Within HSE06, a neutral C vacancy (site 3 of 4) in Ta7VC8 in P-1 (32-atom cell, from the pure elements) (remark: doubtful: it includes the strain energy of another functional's geometry) is found to have an energy of formation of 0.48 eV.
The (100) surface of ZrTiPd in I4mm (7.9 Å film) was studied in PBEsol, where its surface energy per unit area equals 2.15 J m⁻².
Within r2SCAN, monoclinic ordered In₀.₂₅Al₀.₁₂₅Ga₀.₆₂₅P₀.₇₅Sb₀.₂₅ in Pm is found to have a theoretical density of 4.521 g cm⁻³, a mean nearest-neighbor separation of 2.425 Å, a lattice constant a of 7.029 Å, a cell length b of 4.059 Å, a lattice parameter c of 13.52 Å and an angle β between the conventional lattice vectors a and c of 100.0 °.
Within HISS, a Ga_Si center in langasite-type Ba₃Fe₃Si₂NbO₁₄ (1 in 4) (remark: not the ground state) is found to have a theoretical largest energy gap near the Fermi level of 3.604 eV, a theoretical HOMO-LUMO gap of 0.170 eV, a cell spin magnetic moment of 29 μB and a highest spin magnetic moment among all atomic sites of 4.062 μB.
The (110) surface of VPt3Zn2 in P4/mmm (7.8 Å film) was studied in r2SCAN, where its surface energy per unit area equals 2.12 J m⁻².
A V_Ag⁰ center (11-fold site) in monoclinic TiAg₂Cu₃Al₄ in Cm (30-atom cell, from the pure elements) was studied in PBEsol, where its energy of formation equals 0.64 eV.
Within r2SCAN, the (010) surface of Ge2Si5C in Cm (5.5 Å film) (remark: doubtful: the cells may differ in a second way, such as a distortion that only some of them made, so their differences needn't come from the stated change) is found to have an electron affinity (EA) of 4.76 eV.
Within PBEsol, a (001)-oriented surface of cubic MnSb₂ in Pa3̄ (6.5 Å film) is found to have a net spin moment of 0.79 μB/atom.
Within HSE06, a V_Sr⁰ center (site 2 of 3) in tetragonal Ba₂Sr₈Mg in P4/mmm (33-atom cell) is found to have a DOS near EF (about ±0.4 eV) of 1.232 states/eV per atom.
Within r2SCAN+D3(BJ)-ATM, an As_Se center (site 2 of 4) in trigonal Hf₂SnS₂Se₄ in P3m1 (1 in 16) (remark: doubtful: the moment doesn't fit the electron count, so bands are partly filled on this k-mesh) is found to have a theoretical HOMO-LUMO gap of 0.000 eV.
Within PBEsol, the (100) surface of Ti2WB2 in P4/mbm (6.0 Å film) is found to have a theoretical E_gap of 0.00 eV.
Within r2SCAN, Au substituting for Zn in Li2ZnSnS4 in Pc (25% Au) is found to have a theoretical largest energy gap near the Fermi level of 1.765 eV and a theoretical HOMO-LUMO gap of 0.423 eV. Experiment gives undoped Li2ZnSnS4 (Pc) a band gap of 2.87 eV (powder, diffuse reflectance).
A Sn_Ga center in tetragonal Sc₂Ni₄GaGe₃ in P4̄m2 (1 in 4) was studied in r2SCAN, where its lattice constant a equals 3.876 Å, its lattice parameter c equals 9.937 Å, its average distance from the dopant site to its 4 nearest neighbors equals 2.464 Å and its per-atom volume change ΔV/V0 equals 1.389 %.
A (010)-oriented surface of orthorhombic ZrSb in Cmcm (5.2 Å film) was studied in HSE06, where its theoretical E_gap equals 0.00 eV.
A Co_Al⁰ center (next to 8 Ru) in orthorhombic Ru₇CoAl₈ in Cmmm (32-atom cell, from the pure elements) was studied in SevenNet-0 (machine-learned potential), where its energy of formation equals 2.24 eV.
A V_H⁰ center in portlandite (CaH₂O₂) (45-atom cell) was studied in HSE06+D3(BJ), where its theoretical largest energy gap near the Fermi level equals 3.099 eV, its theoretical HOMO-LUMO gap equals 3.046 eV, its cell spin magnetic moment equals 1 μB and its highest spin magnetic moment among all atomic sites equals 0.903 μB.